Calculated properties

According to LDA, Ni8As2P in C2/m has a density of states N(E) averaged over approximately EF ± 0.4 eV of 0.590 states/eV per atom. According to rVV10, C6H14AgN4O12 in P-1 (remark: doubtful: the average over energy may be far from the value at the Fermi level itself, and can even change the other way) has a density of states N(E) averaged over approximately EF ± 0.4 eV of 0.105 states/eV per atom. According to TPSS, PbSi5 in Fmm2 (-3% [100] uniaxial strain) has a density of states N(E) averaged over approximately EF ± 0.4 eV of 0.159 states/eV per atom. According to BEEF-vdW, ZrNbCu2Sn4 in Cmm2 (P4mm ordered phase) has a density of states N(E) averaged over approximately EF ± 0.4 eV of 0.348 states/eV per atom. According to r²SCAN, PdNbSe in P213 has a density of states N(E) averaged over approximately EF ± 0.4 eV of 0.980 states/eV per atom. According to r²SCAN, Ba5SrLa2Sn8 in I4/mmm has a density of states N(E) averaged over approximately EF ± 0.4 eV of 0.559 states/eV per atom. At the LDA level, LaFe4Al8 in I4/mmm (ferromagnetic order) shows a density of states N(E) averaged over approximately EF ± 0.4 eV of 0.690 states/eV per atom, a spin polarization around the Fermi energy of -26.79 % and a maximum site-projected spin moment of 1.414 Bohr magnetons. At the r²SCAN level, NbVN2 in Fdd2 shows a density of states N(E) averaged over approximately EF ± 0.4 eV of 0.181 states/eV per atom and a total-energy difference E − E(ordered Imm2) of 8.600 meV/atom. According to HSE06+D3(BJ), Lu2Br5 in P21/m (+1.5% [010] uniaxial strain) (remark: doubtful: the average over energy may be far from the value at the Fermi level itself, and can even change the other way) has a density of states N(E) averaged over approximately EF ± 0.4 eV of 0.348 states/eV per atom. According to HSE12s, NiAu7 in I4/mmm has a density of states N(E) averaged over approximately EF ± 0.4 eV of 0.274 states/eV per atom. At the SCAN level, PbSi2 in P3m1 shows a density of states N(E) averaged over approximately EF ± 0.4 eV of 0.116 states/eV per atom. At the LDA level, L10 FePd (magnetic moments in a 120° spiral) shows a density of states N(E) averaged over approximately EF ± 0.4 eV of 1.545 states/eV per atom, a maximum site-projected spin moment of 2.530 Bohr magnetons and a total energy with respect to the ferromagnetically initialised state of 183.8 meV per Fe atom. When FePd (P4/mmm) is measured, the ordered moment is 3.01 μB (for Fe, extrapolated from room temperature to 0 K, by neutron diffraction).